{"compound": "Pb₃ZrHf₂O₉", "space_group": "P4/mmm, tetragonal", "method": "r2SCAN meta-GGA", "density [g/cm³]": 9.517, "mean distance to the nearest neighbour [Å]": 2.232, "lattice constant a [Å]": 4.132, "lattice constant c [Å]": 12.40, "mean distance from the Hf site to its 6 nearest neighbours [Å]": 2.063}
{"compound": "BaSnO2", "space_group": "P4mm", "system": "on the lattice of PbSnO2", "method": "rev-vdW-DF2", "lowest optical phonon at the zone centre (negative if imaginary) [cm⁻¹]": 122.6}
{"compound": "CuAu-ordered GaAlN2", "space_group": "P-4m2", "system": "-2% biaxial strain in the (001) plane", "method": "RPBE", "energy relative to the unstrained cell [meV/atom]": 7.566, "mean in-plane stress, positive in tension [GPa]": -5.487}
{"compound": "TlAlAs₂", "space_group": "P4/mmm, tetragonal", "system": "4.5 GPa", "method": "GGA-PBE", "remark": "doubtful", "density of states within about 0.2 eV of the Fermi level [states/eV per atom]": 0.350}
{"compound": "Al₂CdS₄", "space_group": "Fd3̄m, cubic", "system": "1.5 GPa", "method": "DFT-LDA", "lattice constant a [Å]": 10.13, "density [g/cm³]": 3.768, "mean distance to the nearest neighbour [Å]": 2.405, "mean distance from the Al site to its 6 nearest neighbours [Å]": 2.400, "observed": "Al2CdS4 (spinel, Fd-3m): a = 10.24 Å (metastable high-pressure phase), density = 3.65 g/cm³ (metastable high-pressure phase, X-ray density)"}
{"compound": "ordered Hf₀.₇₅Zr₀.₂₅O₂", "space_group": "I4̄2m, tetragonal", "method": "PET-OMat-S (machine-learned potential)", "volume [Å³ per atom]": 11.3}
{"compound": "rhombohedral moly disulfide", "system": "shear strain of +2.25% between the [0001] and [112̄0] directions", "method": "GLLB-SC", "hole mass (harmonic mean over directions) [m_e]": 0.693, "observed": "unstrained MoS2 (2H, P63/mmc): hole mass = 0.8 m_e (in the basal plane, 20 K, ARPES)"}
{"compound": "ordered TiVSi₁.₅Ge₀.₅", "space_group": "Pmm2, orthorhombic", "system": "-1.5% [001] uniaxial strain", "method": "GGA-PBEsol", "volume [Å³ per atom]": 13.7}
{"compound": "B1 caesium iodide", "system": "under biaxial strain of -1.5% in the (001) plane", "method": "GW (G0W0 from PBE)", "theoretical smallest direct gap [eV]": 6.000, "observed": "unstrained CsI (Pm-3m): optical gap = 5.88 eV (9 K, three-photon spectroscopy)"}
{"compound": "Zr₂TiVSi₄", "space_group": "Pmmm, orthorhombic", "system": "7.5 GPa", "method": "WC", "density of states within about 0.2 eV of the Fermi level [states/eV per atom]": 0.515}
{"compound": "Ga₂AsCl", "space_group": "P6̄m2, hexagonal", "system": "in the unit cell of Ga₂PCl", "method": "rev-vdW-DF2", "theoretical band gap [eV]": 0.00}
{"compound": "ordered InP₀.₄As₀.₆", "space_group": "Imm2, orthorhombic", "system": "under biaxial strain of +2% in the (010) plane", "method": "r2SCAN meta-GGA", "energy relative to the unstrained cell [meV/atom]": 8.194, "mean in-plane stress, positive in tension [GPa]": 2.347}
{"compound": "rocksalt silver monochloride", "space_group": "Fm3̄m, cubic", "method": "DFT-LDA", "theoretical band gap [eV]": 0.62, "observed": "band gap = 3.2 eV (rock-salt, 300 K, indirect)"}
{"compound": "Au3Cu5Sb8", "space_group": "P-3m1", "system": "+2% biaxial strain in the (0001) plane", "method": "r2SCAN meta-GGA", "lattice constant a [Å]": 4.365, "lattice constant c [Å]": 20.72, "density [g/cm³]": 9.148, "mean distance to the nearest neighbour [Å]": 2.678, "shortest distance from Au to its first shell of neighbours [Å]": 2.628, "longest distance from Au to its first shell of neighbours [Å]": 2.901}
{"compound": "ordered Ga₀.₅Al₀.₅P", "space_group": "Cm, monoclinic", "method": "GGA-PBEsol", "volume [Å³ per atom]": 20.3}
{"compound": "YCoGa₅", "space_group": "P4/mmm, tetragonal", "method": "GGA-PBEsol", "lowest optical phonon at the zone centre (negative if imaginary) [cm⁻¹]": 84.95}